## rhombohedral BaScCu8 (R3m)
r2SCAN results
ΔEf: -0.02 eV/atom

## PrAg2Ge2 (I4/mmm)
r2SCAN results
ΔEf: -0.47 eV/atom

## cubic PaAu2Al (Fm-3m)
r2SCAN results
ΔEf: -0.44 eV/atom

## rhombohedral Cs3InI4 (R3m)
r²SCAN+rVV10 results
ΔEf: -1.46 eV/atom

## orthorhombic Ce2CoGe (Pmmn)
r2SCAN results
ΔEf: -0.59 eV/atom

## monoclinic In3BrCl2 (Cm)
r2SCAN results
ΔEf: -0.85 eV/atom

## hexagonal LaPt (P-6m2)
r²SCAN+rVV10 results
ΔEf: -0.97 eV/atom
observed: LaPt (Cmcm): formation enthalpy -199 kJ/mol (298 K, high temperature calorimetry)

## rhombohedral Li2Ac3Rh7 (R3m)
r2SCAN results
ΔEf: -0.47 eV/atom

## tetragonal Sc2Ir (I4/mmm)
PBE results
ΔEf: -0.67 eV/atom

## hexagonal RbScO2 (P63/mmc)
r2SCAN results
ΔEf: -2.94 eV/atom

## Ta2Sn2C (R-3m)
PBE results
ΔEf: -0.23 eV/atom

## rhombohedral RbPrSe2 (R-3m)
r²SCAN+rVV10 results
ΔEf: -2.02 eV/atom

## monoclinic Rb2Si3B2O10 (Cc)
r2SCAN results
ΔEf: -2.79 eV/atom

## trigonal ordered Rb1.5Na0.5WO4 (P-3m1)
r2SCAN results
ΔEf: -2.36 eV/atom

## rhombohedral Na3VO3S (R3c)
r2SCAN results
ΔEf: -2.10 eV/atom

## trigonal Cu2ZrGeS4 (P3m1)
PBE results
ΔEf: -0.64 eV/atom

## PuMg2Ni2 (Pmmn)
r2SCAN results
ΔEf: -0.08 eV/atom

## tetragonal LiMgPd (P4mm)
r2SCAN results
ΔEf: -0.45 eV/atom

## orthorhombic CaLaSi2 (Pmmn)
r2SCAN results
ΔEf: -0.71 eV/atom

## hexagonal BaTiO3 (P63/mmc), spin-restricted
r²SCAN+rVV10 results
ΔEf: -3.45 eV/atom
observed: BaTiO3 (P4mm): formation enthalpy -1647 kJ/mol (298 K)

## NbMoO5Cl (P21)
r²SCAN+rVV10 results
ΔEf: -2.31 eV/atom

## orthorhombic Nb3Ru2CuSn3 (Imm2)
r2SCAN results
ΔEf: -0.23 eV/atom

## cubic Lu2SnSe4 (Fd-3m)
r²SCAN+rVV10 results
ΔEf: -1.54 eV/atom

## orthorhombic SrSeF (Cmce)
vdW-DF3-opt2 results
ΔEf: -2.74 eV/atom

## CrB-type ZrNi
r2SCAN results
ΔEf: -0.46 eV/atom
observed: formation enthalpy -101 kJ/mol (give or take 0.016, by direct synthesis calorimetry)

## spinel MgSc2Se4
r2SCAN results
ΔEf: -1.83 eV/atom

## tetragonal Th2SbN2 (I4/mmm)
r2SCAN results
ΔEf: -1.75 eV/atom

## triclinic MgSiO3 (P-1)
r2SCAN results
ΔEf: -3.03 eV/atom
observed: MgSiO3 (Pbca): formation enthalpy -3.204 eV/atom (298.15 K, critical evaluation of calorimetric and phase-equilibrium data)

## hexagonal YIr3B2 (P6/mmm)
r2SCAN results
ΔEf: -0.76 eV/atom

## monoclinic AgMg2InTe4 (Pc)
r2SCAN results
ΔEf: -0.70 eV/atom

## hexagonal NaZnAsO4 (P63)
r²SCAN+rVV10 results
ΔEf: -1.72 eV/atom

## orthorhombic Rb2ZrO3 (Cmcm)
r²SCAN+rVV10 results
ΔEf: -2.71 eV/atom